When barium zincate in P4/nmm is calculated with r²SCAN, the cell volume per atom is 15.1 Å3/atom. As measured, BaZnO2 (P3121) has a volume of 17.00 Å³/atom (diffraction).
We ran HSE on AgSc4AlSe8 in P-42m (-2.4% [100] uniaxial strain) and found that its computed minimum direct energy gap is 2.556 eV, its energy difference ΔE with respect to the unstrained lattice is 1.054 meV per atom and its axial stress under uniaxial loading (tensile positive) is -0.350 GPa.
We ran HSE06+BSE on ordered MgZr0.5Ti0.5O3 in R3 (+2% isotropic strain within the (11-20) plane) and found that its median energy of optical transitions is 7.723 eV.
We ran r²SCAN on VNbCN in C2/m (6 GPa) and found that its distance from niobium to the furthest atom in its first coordination sphere is 2.202 angstrom and its volume change is -1.930 %.
When Ni3Cu7 in Cm is calculated with EAM (force field), the isotropic shear modulus μ (Hill approximation) is 56.17 GPa, the Hill-averaged Young's modulus is 148.1 GPa, the ν (Hill average) is 0.318, the polycrystalline P-wave velocity is 4.894 km/s, the polycrystalline transverse sound velocity is 2.529 km/s and the Debye temperature Θ_D from the average sound velocity is 370.9 K.
When B7P2AsSb4 in R3m is calculated with PET-MAD-S 1.6 (machine-learned potential), the formation energy is 0.14 eV per atom.
We ran GGA-PBEsol on Zr8Mo in I4/mmm and found that its density of electronic states g(E) within roughly 0.2 eV on either side of the Fermi level is 1.509 states/eV per atom.
When ordered GaTeCl0.5Br0.5 in Cm (in the unit cell of Al2Te2ClBr) is calculated with r²SCAN+D3(BJ), the electron effective mass m* is 0.33 m₀.
When TiFeCoGe in F-43m is calculated with LDA, the formation energy is -0.59 eV per atom.
We ran BEEF-vdW on PdPbCl6 in R-3m (remark: doubtful: it relaxed to a cell whose proportions differ from the given one's by over 8%) and found that its formation energy is -0.76 eV per atom.
When La4PdIrSn8 in Cm is calculated with r²SCAN, the density of electronic states g(E) within roughly 0.4 eV on either side of the Fermi level is 0.451 states/eV per atom.
When dinickel germanide in P6_3/mmc is calculated with GGA-PBEsol, the density of electronic states g(E) within roughly 0.2 eV on either side of the Fermi level is 0.608 states/eV per atom.
When ordered Zn0.4Cd0.6Se0.1S0.1Te0.8 in P1 (+0.5% isotropic strain within the (001) plane) is calculated with Stillinger-Weber (force field), the energy difference ΔE with respect to the unstrained lattice is 0.378 meV per atom and the average in-plane stress (tensile positive) is 0.406 GPa.
When BaVSSe2 in Amm2 (no spin) is calculated with HSE (remark: doubtful), the computed minimum direct energy gap is 0.648 eV.
When Mg3Cd3SSe5 in P3m1 is calculated with GGA-PBEsol, the electron effective mass m* is 0.13 m₀.
We ran HSE on GdAg2In in P4/mmm (P4/mmm order with 33% unlike pairs) and found that its computed band-gap energy is 0.00 eV.